Computed values

According to PET-MAD-S 1.6+D3(BJ) (machine-learned potential), P8Se3S [No. 8] has a V/N of 21 Å³ per atom.

According to DFT-r2SCAN, Mn3Ge [I4/mmm] (+0.5% biaxial strain in the (100) plane) (remark: not the ground state) has a V/N of 13 Å³ per atom.

At the DFT (LDA) level, VWSe3Te [No. 156] shows a total magnetic moment per atom of 0.1 μB per atom.

According to DFT-HSE06, TaRuGe [P-6m2] (remark: without LO-TO splitting) has a highest optical phonon frequency at Γ of 277 cm⁻¹.

According to DFT-r2SCAN, MgZr3 [No. 63] has a frequency of the lowest Γ-point optical mode (negative values denote imaginary frequencies) of 64.90 cm⁻¹.

According to DFT-HSE06, Y2Sc2CSb2 [No. 139] has a near-Fermi-level density of states (DOS, window half-width ≈ 0.2 eV) of 0.774 states/eV per atom.

According to EAM (force field), TaPd [P4/nmm] (+1.6% uniaxial strain along [100]) has a frequency of the lowest Γ-point optical mode (negative values denote imaginary frequencies) of 112.9 cm⁻¹.

At the DFT-HSE06 level, Ac4N2O3 [No. 12] shows an E_f of -2.3 eV/atom.

At the mBEEF level, TaW3 [No. 71] (+2% biaxial strain in the (001) plane, other dimensions held) shows a near-Fermi-level density of states (DOS, window half-width ≈ 0.2 eV) of 0.367 states/eV per atom, an average electron speed at the Fermi level of 7.900 10⁵ m/s, a total energy per atom referenced to zero strain of 24.92 meV atom⁻¹ and an avg. in-plane stress (+ = tension) of 12.38 GPa.

According to DFT (LDA), SiTe2 [No. 72] (-0.75% biaxial strain in the (001) plane) has a theoretical band gap E_g of 0.0 eV.

According to DFT-PBEsol, Ti6In2P [P-62m] (remark: without LO-TO splitting) has a highest optical phonon frequency at Γ of 457 cm⁻¹.

According to DFT-r2SCAN, CoPtGe [F-43m] (on the lattice of RhPtGe) (remark: without LO-TO splitting) has a highest optical phonon frequency at Γ of 225 cm⁻¹.

According to LDA (VWN), Nb2W2CN [No. 119] has a near-Fermi-level density of states (DOS, window half-width ≈ 0.2 eV) of 0.404 states/eV per atom.

According to DFT-HSE06, Fr4ClBr3 [No. 221] has a theoretical band gap E_g of 5.0 eV.

At the MACE-MPA-0 (machine-learned potential) level, NbAl4 [No. 166] shows a V/N of 17 Å³ per atom.

At the GFN1-xTB (tight binding) level, Be4SeTe3 [No. 115] (at 2 GPa) shows a V/N of 20 Å³ per atom.

According to DFT-r2SCAN, RbLiSeO4 [No. 216] has an electron band mass of 0.64 mₑ.

At the DFT-HSE06 level, Cu2HgSnSe2Te2 [No. 42] (-0.5% uniaxial strain along [010]) (remark: doubtful) shows a theoretical band gap E_g of 0.2 eV.

At the DFT-r2SCAN level, CaMg6Y [No. 123] shows an intrinsic resistivity at 300 K of 16 uOhm cm.

At the DFT-PBEsol level, MgSnZn2Te4 [No. 82] shows a V/N of 33 Å³ per atom.

At the BEEF-vdW level, Ta2VMo [No. 225] shows a V/N of 16 Å³ per atom.

According to vdW-DF2, ZrWSe2Te2 [P3m1] has an E_f of -0.5 eV/atom.

According to PBEsol+DMFT, LaTi2AlC [No. 123] has a maximum long-time d-shell magnetic moment in the paramagnetic phase of 0.328 μB, a highest instantaneous on-site magnetic moment of the d electrons of 1.608 μB and a quasiparticle mass enhancement 1/Z of 1.339.

According to DFT-HSE06, La3Y3Zn3AlSn2 [No. 44] has a theoretical band gap E_g of 0.0 eV.

At the DFT-HSE06 level, HgGa4P4Se [R3m] (+0.75% biaxial strain in the (0001) plane) (remark: without LO-TO splitting) shows a highest optical phonon frequency at Γ of 379 cm⁻¹.

According to N12, InGa5As3Sb3 [No. 156] (+2.4% biaxial strain in the (0001) plane) has a total energy per atom referenced to zero strain of 10.55 meV atom⁻¹ and an avg. in-plane stress (+ = tension) of 2.669 GPa.

According to DFT-PBEsol, Ba2SrMg [No. 123] (on the lattice of Ba2SrZn) has a phonon-limited basal-plane resistivity at 300 K of 66.13 uOhm cm, a ρ_c (phonon-limited, 300 K) of 197.1 uOhm cm, a λ of 0.635 and an electron mean free path at 300 K of 3.149 nm.

At the DFT-HSE06 level, TiNbSi2As2 [No. 99] (remark: without LO-TO splitting) shows a highest optical phonon frequency at Γ of 427 cm⁻¹.

According to DFT-r2SCAN, Li2Au2TiS4 [I-42m] has an electron band mass of 0.53 mₑ.

At the PET-MAD-S 1.6 (machine-learned potential) level, Pt [Fm-3m] (+1% uniaxial strain along [111]) shows a V/N of 15 Å³ per atom. Experiment gives unstrained Pt (Fm-3m) a volume of 15.09 Å³/atom (diffraction).

According to DFT-PBEsol, Rb2NaLiZn2Se4 [No. 21] has a V/N of 25 Å³ per atom.

At the DFT (LDA) level, Ta2CrRu [No. 225] (on the lattice of Ta2WRu) shows a total magnetic moment per atom of 0.0 μB per atom.